1. Cs2 Rb1 Se4 U1 (space group No. 10): r²SCAN+rVV10 volume 36.7 Å³/atom
2. Fe1 Sc2 Si2 (space group No. 127): r²SCAN volume 16.4 Å³/atom
3. Cu1 K1 O2 Rb2 (space group No. 58): r²SCAN volume 22.7 Å³/atom
4. C1 Ca1 O3 (space group No. 62): r²SCAN volume 12.4 Å³/atom; vs observed: volume = 11.36 Å³/atom (diffraction)
5. Cu1 Li1 P2 Sr2 (space group No. 187): r²SCAN volume 21.3 Å³/atom
6. WMo2Te4Se2 (space group P3m1): r²SCAN+rVV10 volume 24.6 Å³/atom
7. Mo1 Pt5 V4 (space group No. 123): r²SCAN volume 14.4 Å³/atom
8. As2 Au1 Pd1 Sr1 (space group No. 129): r²SCAN volume 20.9 Å³/atom
9. Mg1 Sc1 Zr2 (space group No. 123): r²SCAN volume 23.0 Å³/atom
10. HfTaPd6 (space group P63/mmc): r²SCAN volume 15.5 Å³/atom
11. V9 W4 (space group No. 166): r²SCAN volume 14.1 Å³/atom
12. Co1 Nb1 Pt2 (space group No. 123): r²SCAN volume 14.6 Å³/atom